Simulation summary

crystal, symmetry, system, theory, remark, E_form [eV atom⁻¹], experiment
ScInAl2N4, No. 6, -, r²SCAN, doubtful: it includes the strain energy of another functional's geometry, -1.24, -
In4As2PSb, No. 82, -, MACE-MPA-0 (machine-learned potential), -, -0.20, -
GaAl4Sb5, No. 44, -, GGA-PBEsol, -, -0.13, -
zirconium titanate, No. 47, -, SevenNet-0+D3(BJ) (machine-learned potential), -, -3.18, "ZrTiO4 (alloy, Pbcn): formation enthalpy = -2024 kJ/mol, or -3.497 eV/atom (298 K, oxide-melt solution calorimetry)"
Ba2ZrSnO6, No. 123, -, r²SCAN, doubtful: it includes the strain energy of another functional's geometry, -3.07, -
MnP-type nickel monosilicide, -, -, vdW-DF-C09, doubtful: it includes the strain energy of another functional's geometry, -0.52, formation enthalpy = -20.6 kcal/mol (298 K)
FeSe, P4/nmm, "sheet, 1 layer", LDA, doubtful: it includes the strain energy of another functional's geometry, -0.31, -
InGaAl2P4, No. 6, -, GGA-PBE, -, -0.46, -